Calculated properties

barium scandium titanium oxide BaScTi2O6 (P4/mmm)
functional: MACE-MPA-0 (machine-learned potential)
stiffness matrix element C44: 29.37 GPa
ν (Hill average): 0.357
polycrystalline P-wave velocity: 7.052 km s⁻¹
aggregate shear-wave velocity VS: 3.330 km s⁻¹
Debye temperature ΘD from the average sound velocity: 484.1 K

RbCrTe2 (C2/c)
functional: TASK
maximum local spin moment: 3.473 Bohr magnetons

ordered Hf0.25Zr0.75Se3 (Cm)
functional: HSE06+D3
calculated energy band gap: 1.16 eV

Co5Ni6Al intermetallic (Immm)
functional: r²SCAN
E_form: -0.12 eV per atom

Co2NiSn intermetallic (P4/mmm)
functional: MACE-MPA-0 (machine-learned potential)
remark: doubtful: it relaxed to a cell whose proportions differ from the given one's by over 8%
bulk elastic modulus: 175 GPa

Nb3Pd2 intermetallic (I4/mmm)
functional: PET-OMAD-S (machine-learned potential)
remark: without LO-TO splitting
highest optical phonon frequency at Γ: 222 cm-1

Zr4Al intermetallic (I4/mmm)
functional: GGA-PBEsol
average DOS within approximately ±0.2 eV of the Fermi level: 1.104 states/eV per atom

MnPt3 intermetallic (P4/mmm), +0.8% isotropic strain within the (001) plane
functional: GGA-PBEsol
ε⊥ (normal to the (001) plane): -0.874 %

Fe5PtPd4 intermetallic (Cmmm)
functional: EAM (force field)
mean atomic volume: 13.2 Å3/atom

vanadium gallium carbide V3GaC (Pm-3m)
functional: HSE06
remark: doubtful
lowest optical phonon frequency at Γ (imaginary shown as negative): 177.8 cm-1

silica (P6_322), -2.4% strain along the [11-20] axis, no transverse cell relaxation
functional: DSH
calculated Eg^dir: 10.64 eV
median photon energy hν for optical transitions: 19.24 eV
experimental value: unstrained SiO2 (P42/mnm): optical gap = 8.75 eV (single crystal, 290 K, optical absorption threshold)

potassium tantalate (Pm-3m), shear strain of +1.5% between the [110] and [001] directions
functional: vdW-DF2
energy difference ΔE with respect to the unstrained lattice: 0.906 meV atom⁻¹
shear stress τ: 1.436 GPa